Simulation summary

| Crystal | Space group | Case | Method | Remark | Result | observed |
|---|---|---|---|---|---|---|
| orthorhombic GeTeO4 | Cmmm | on the lattice of SnTeO4 | DFT-PBEsol | - | mean distance to the nearest neighbour 2.048 Å; mean distance from the Ge site to its 6 nearest neighbours 2.031 Å | - |
| WMo3O12 | Pm | +1.8% shear strain between [100] and [001] | rev-vdW-DF2 | - | energy relative to the unstrained cell 0.506 meV/atom; shear stress 0.686 GPa | - |
| Fe2AlB2 MAB phase | - | +1.6% biaxial strain in the (001) plane, other dimensions held | DFT-PBE | - | net magnetic moment 0.53 μB per atom | unstrained Fe2AlB2 (orthorhombic Fe2AlB2 type, Cmmm): saturation moment per atom 0.5 μB (powder, SQUID magnetometry) |
| rhombohedral AlNi | R-3m | - | EAM (force field) | - | volume 12.2 Å³ per atom | AlNi (Pm-3m): volume 11.96 Å³/atom (diffraction) |
| AlB3As4 | Pmm2 | - | PBE+D3(BJ) | - | theoretical smallest direct gap 0.611 eV | - |
| monoclinic ordered PbSiSe1.5Te1.5 | Cm | - | rVV10 | - | density of states within about 0.2 eV of the Fermi level 0.296 states/eV per atom | - |
| trigonal ordered AlSe0.75S0.25 | P3m1 | -1% biaxial strain in the (0001) plane | DFT-HSE06 | - | theoretical smallest direct gap 3.162 eV | - |
| tetragonal NaSb2NbO6 | P4mm | - | SevenNet-0+D3(BJ) (machine-learned potential) | - | volume 14.7 Å³ per atom | - |
| orthorhombic ordered Ge0.5Si0.5O2 | Cmmm | - | HSE06@PBE | - | theoretical band gap 4.63 eV | - |
| trigonal Cd5ZnS6 | P3m1 | -1% biaxial strain in the (0001) plane | DFT-PBEsol | doubtful | static dielectric constant 9.5 | - |
| tetragonal MnFe2Al | I4/mmm | -0.75% biaxial strain in the (100) plane | SevenNet-l3i5 (machine-learned potential) | - | highest zone-centre vibration of the computed cell 414.6 cm⁻¹; energy relative to the unstrained cell 1.423 meV/atom; mean in-plane stress, positive in tension -2.692 GPa | - |
| WC-type CrC | - | -2% biaxial strain in the (0001) plane | DFT-PBE | - | density of states within about 0.2 eV of the Fermi level 0.307 states/eV per atom; mean Fermi velocity 3.811 10⁵ m/s; energy relative to the unstrained cell 14.43 meV/atom; mean in-plane stress, positive in tension -14.51 GPa | - |
| trigonal ordered Sn0.25Si0.75O2 | P3 | at 1.5 GPa | GLLB-SC | - | hole mass (harmonic mean over directions) 2.689 m_e | - |
| monoclinic Nb3AsP2 | Cm | Cm order with 42% unlike pairs | revTPSS | - | density of states within about 0.4 eV of the Fermi level 0.276 states/eV per atom | - |
| TiCrNbN3 | Imm2 | at 16 GPa | DFT-PBEsol | - | net magnetic moment 0.27 μB per atom | - |
| In2NAs | Pmn21 | - | DFT-PBE | - | volume 21.8 Å³ per atom | - |
| NaTa3O8 | Pmmn | -2.4% uniaxial strain along [010] | HSE06@PBE | - | theoretical smallest direct gap 5.048 eV | - |
| anatase HfO2 | I41/amd | - | SCAN | - | volume 13.7 Å³ per atom | HfO2 (P21/c): volume 11.53 Å³/atom (diffraction) |
| rhombohedral BiSbS3 | R3m | - | r2SCAN+D3(BJ) | without LO-TO splitting | highest zone-center phonon frequency 282 cm⁻¹ | - |
| wurtzite MnO | P63mc | no spin | DFT-PBEsol | - | density 6.742 g/cm³; mean distance to the nearest neighbour 1.875 Å | MnO (manganosite, Fm-3m): density 5.365 g/cm³ (from cell volume) |
| calcite-type FeBO3 | - | +1.6% uniaxial strain along [0001] | DFT-r2SCAN | not the ground state | lattice constant a 4.629 Å; lattice constant c 14.71 Å; density 4.184 g/cm³; mean distance to the nearest neighbour 1.511 Å; shortest distance from O to its first shell of neighbours 1.379 Å; longest distance from O to its first shell of neighbours 1.379 Å | unstrained FeBO3 (calcite type, R-3c): a = 4.628, c = 14.488 Å (298 K, X-ray powder diffraction); unstrained FeBO3 (trigonal, R-3c): density 4.28 g/cm³ (298 K, X-ray density) |
| Ba2LaNbO6 | C2/m | +3% uniaxial strain along [001] | vdW-DF-cx | - | volume 16.2 Å³ per atom | unstrained Ba2LaNbO6 (C2/m): volume 15.61 Å³/atom (300 K, diffraction) |
| trigonal InGaAlAs3 | P3m1 | - | PBEsol+D3 | - | volume 24.2 Å³ per atom | - |
| rhombohedral CrTiCN | R3m | - | SCAN | - | net magnetic moment 0.61 μB per atom | - |